formula  space group  case  method  remark  refractive index  birefringence  experiment
CsCl-type CsBr  -  -  revPBE  of the electrons alone, at long wavelengths  1.65  0.000  refractive index = 1.6974 (cubic, single crystal, at 589 nm, 298 K)
magnesite (MgCO3)  -  -  revPBE  of the electrons alone, at long wavelengths  1.65  0.194  refractive index = 1.634 (calcite type, geometric mean of ordinary (twice) and extraordinary indices), size of the birefringence = 0.202 (magnesite, single crystal, at 589 nm)
delafossite AlCuO2  R-3m  -  BLYP  of the electrons alone, at long wavelengths  2.29  0.263  -
green phase CuYb2BaO5  -  -  B3LYP  of the electrons alone, at long wavelengths  2.07  0.0677  -
Ga2SrS4  Fddd  -  revPBE+D3  of the electrons alone, at long wavelengths  2.32  0.251  -
GdAlO3 perovskite  Pnma  -  HSEsol  of the electrons alone, at long wavelengths  1.99  0.0281  -
CdCl2-type CoCl2  -  using the r2SCAN-rVV10 relaxed structure  HSE06  on the structure from r²SCAN+rVV10, of the electrons alone, at long wavelengths  1.86  0.196  refractive index = 1.51 (at 630 nm)
geikielite (TiMgO3)  -  geometry: r2SCAN  r2SCAN with independent particles and HSE06's gap, at long wavelengths  -  2.05  0.167  refractive index = 2.19 (geikielite (hexagonal), mean index)
fluorite-type SrCl2  -  -  r2SCAN  of the electrons alone, at long wavelengths  1.66  0.000  refractive index = 1.65 (at 589 nm)
cubic SrF2  -  geometry: r2SCAN  r2SCAN with independent particles and r2SCAN's gap, at long wavelengths  -  1.49  0.000  refractive index = 1.442 (C1, at 589 nm)
rock salt PbSe  -  -  HSEsol  of the electrons alone, at long wavelengths  4.25  0.000  refractive index = 4.59 (at 3000 nm, average of several specimens, reflection)
cadmoindite (In2CdS4)  -  using the r2SCAN-rVV10 relaxed structure  r2SCAN  of the electrons alone, at long wavelengths  2.52  0.000  refractive index = 2.55